DFT results

CuAl2-type Ta2Ni (#140) was studied in GGA-PBEsol, where its volume equals 15.2 Å³ per atom. In experiments on it, the volume is 15.55 Å³/atom (diffraction). Si11C (P3m1) was studied in optB88-vdW, where its volume equals 18.8 Å³ per atom.